Simulation summary

Experiment gives unstrained Ta2O5 (Amm2) a band gap of 4.0 eV (powder, diffuse reflectance). RPBE predicts that Ta2O5 [Pmmn, orthorhombic] (under uniaxial strain of -2.25% in the [010] direction) has a calculated smallest direct gap of 3.133 eV.